Calculated properties

cubic barium tin oxide (Pm-3m)
functional: GGA-PBEsol
longitudinal sound velocity: 6.24 km/s
transverse elastic wave velocity: 3.66 km/s
Debye temperature: 502 K
observed: longitudinal speed of sound 6373 m/s (cubic, ceramic, about 95% dense, ultrasonic pulse-echo), transverse speed of sound 3.81 km/s (at 95% of the theoretical density, at room temperature, by ultrasonic pulse-echo, on a sintered polycrystal), Debye temperature 522 K (ceramic, from elastic constants, 95% dense, ultrasonic pulse-echo)

LuCo3B2 (lutetium cobalt boride) (P6/mmm)
functional: BEEF-vdW
E_form: -0.47 eV per atom

Ca3Al2Si3O12 (Ia-3d)
functional: rev-vdW-DF2
isotropic shear modulus: 102 GPa
E (polycrystalline average): 253 GPa
polycrystalline Poisson's ratio ν: 0.239
second-order elastic constant C11: 306 GPa
second-order elastic constant C12: 88.4 GPa
second-order elastic constant C13: 88.4 GPa
observed: shear modulus 108.9 GPa (cubic garnet, single crystal, Brillouin spectroscopy), Poisson's ratio 0.234 (295 K, Voigt-Reuss-Hill average of measured elastic constants), C11 321.7 GPa (grossular, garnet, single crystal, 298 K, 99 mol% grossular), C12 91 GPa (295 K, Brillouin scattering)

MgCr2O4 (Cmcm)
functional: SCAN
calculated direct gap Eg^dir: 2.64 eV
observed: MgCr2O4 (Fd-3m): band gap 3.47 eV (nanostructure, UV-vis absorbance)